| Formula | Symmetry | Case | experiment | Theory | Result |
|---|---|---|---|---|---|
| Cr4Cu2CN | Pmm2, orthorhombic | - | - | PBEsol+DMFT | calculated band gap 0.00 eV |
| Sr3NBi | P6_3/mmc, hexagonal | (11-20) surface plane, slab thickness = 10.9 Å | Sr3NBi (Pm-3m): optical gap 0.89 eV (at an unstated temperature, by diffuse reflectance, on a powder) | PBEsol+D3(BJ) | calculated band gap 0.00 eV |
| VCo3Ga2 | P4/mmm, tetragonal | (110) surface plane, slab thickness = 5.7 Å | - | AM05 | work function 4.41 eV |
| Sr2OsH6 | Fm-3m, cubic | (110) surface plane, slab thickness = 10.7 Å | - | PBEsol | electron affinity 1.96 eV |
| Li2V2Os2SnPb | P-4m2 | - | - | HSE06 | energy of mixing from LiVOsSn and LiVOsPb in the F-43m structure 0.390 meV/atom |
| Sn2Si6C7Ge | Cm, monoclinic | - | - | r2SCAN+SOC | density of states within about 0.4 eV of the Fermi level 0.061 states/eV per atom |
| YScInN3 | Pmmn, orthorhombic | (010) surface plane, slab thickness = 9.4 Å | - | HSE06 | electron affinity 2.00 eV |
| PtIn5 | P2_1/m, monoclinic | (100) surface plane, slab thickness = 8.3 Å | - | r2SCAN | density of states within about 0.4 eV of the Fermi level 0.457 states/eV per atom |
| TiMo2VS8 | P3m1, trigonal | tantalum replacing molybdenum (site 1 of 2), site fraction 1/6 | - | LDA | density of states within about 0.4 eV of the Fermi level 0.383 states/eV per atom; spin polarisation near the Fermi level -6.73 %; net spin moment of the cell 2.072 μB; largest spin moment on one atom 0.677 μB |
| Cr4AuGaC2 | P-6m2, hexagonal | - | - | PBEsol | lowest optical phonon at the zone centre (negative if imaginary) 61.66 cm⁻¹ |
| langasite-type Ba3Ga3Si2NbO14 | - | hydrogen replacing oxygen (site 1 of 3), with 7.14% hydrogen | - | r2SCAN | net spin moment of the cell 1 μB; largest spin moment on one atom 0.546 μB |
| Co2MoSi3 | R3m, rhombohedral | - | - | MACE-MPA-0 (machine-learned potential) | lowest optical phonon at the zone centre (negative if imaginary) 108.3 cm⁻¹ |